Simulation summary

crystal	symmetry	case	functional	remark	result	measured
PbGa₂O₄	Cc, monoclinic	-	PBEsol	-	cell volume per atom 15.0 Å³ per atom	PbGa2O4 (P1): volume = 15.07 Å³/atom (diffraction)
Ru₃Co₄Ni	Amm2, orthorhombic	at the lattice parameters of Fe₃Co₄Ni	revPBE	-	DOS near EF (about ±0.2 eV) 1.213 states/eV per atom; spin polarization ratio near the Fermi energy -1.60 %; maximum local spin moment 1.228 Bohr magnetons	-
open-framework Si (Si24)	-	under uniaxial strain of -3.6% in the [010] direction, other dimensions fixed	vdW-DF-C09	doubtful: the gap is so narrow that the bands may be inverted	me* 0.32 m_e	unstrained Si (phase not stated): electron mass = 0.19 m_e (light electrons (smaller of two masses))
cubic PbTiO₃	Pm3̄m, cubic	-	BLYP	-	cell volume per atom 13.0 Å³ per atom	PbTiO3 (P4mm): volume = 12.67 Å³/atom (158 K, diffraction)